Task: estimate the r2SCAN result for In11S16 (P-4m2, No. 115).
Answer: volume 24.0 Å³/atom

Task: estimate the r2SCAN result for PuMgBa2O6 (Fm-3m, No. 225).
Answer: volume 14.5 Å³/atom

Q: What does r2SCAN+rVV10 give for InTlCs2I4 (P2/m, No. 10)?
A: The volume is 48.6 Å³/atom.

Task: estimate the r2SCAN result for MgPdGa2 (Cmcm).
Answer: volume 16.9 Å³/atom

Task: estimate the r2SCAN result for Rb4Ac3InO8 (R-3m).
Answer: volume 19.9 Å³/atom

Q: What does r2SCAN give for Zn8CuRh2 (Immm, No. 71)?
A: The volume is 13.8 Å³/atom.

Task: estimate the r2SCAN result for Sn3CuIr4La2 (P-4m2, No. 115).
Answer: volume 21.0 Å³/atom

As measured, PbKPS4 (Pnma) has a volume of 26.24 Å³/atom (diffraction).
Task: estimate the r2SCAN+rVV10 result for PbKPS4 (P21/m, No. 11).
Answer: volume 25.2 Å³/atom

Q: What does r2SCAN give for WMo2Ru5 (Fmm2)?
A: The volume is 14.3 Å³/atom.

Task: estimate the r2SCAN result for AlIn2PdIr2Zr3 (Amm2, No. 38).
Answer: volume 18.5 Å³/atom

Task: estimate the r2SCAN+rVV10 result for Cs3Ge2S4 (C2/c, No. 15).
Answer: volume 34.7 Å³/atom

Task: estimate the r2SCAN result for AlMn4Mo (F-43m, No. 216).
Answer: volume 13.3 Å³/atom

Q: What does r2SCAN+rVV10 give for ZrMnS4 (P2/m, No. 10)?
A: The volume is 20.4 Å³/atom.

Q: What does r2SCAN give for PaScLiS4 (Imma, No. 74)?
A: The volume is 23.8 Å³/atom.

Q: What does r2SCAN give for Ta3MgCa4N8 (R-3m, No. 166)?
A: The volume is 12.1 Å³/atom.

Task: estimate the r2SCAN+rVV10 result for Cu2SrCs2Cl6 (C2/m, No. 12).
Answer: volume 29.8 Å³/atom